Calculated properties

Calculations on Ga3CoSr2 (P63/mmc, no. 194) with GGA-PBE yield a volume of 21.8 Å3/atom.
With DFT-LDA, we obtain for SnFeIr2 (Fm-3m, no. 225) a volume of 14.6 Å3/atom.
Calculations on WMo5 (P2/m) (-1% uniaxial strain along [100]) with EAM (force field) yield a volume of 15.7 Å3/atom.
With GGA-PBE, we obtain for tetragonal Pb2CsCl5 (at a pressure of 1 GPa) a volume of 29.1 Å3/atom. In experiments on Pb2CsCl5 (I4/mcm) at ambient pressure, the volume is 30.19 Å³/atom (223 K, diffraction).
With PET-OMat-S (machine-learned potential), we obtain for Zn2MgO3 (P63mc, no. 186) a volume of 12.3 Å3/atom.
With GGA-PBE, we obtain for wurtzite CdSe (-0.5% [0001] uniaxial strain) a volume of 29.8 Å3/atom. Experimentally, unstrained CdSe (P63mc) has a volume of 28.05 Å³/atom (diffraction).
With PET-OMat-S (machine-learned potential), we obtain for AlSr3N3 (P63/m, no. 176) a volume of 19.6 Å3/atom.
Calculations on AlW3 (Fm-3m) with DFT-LDA yield a volume of 15.0 Å3/atom.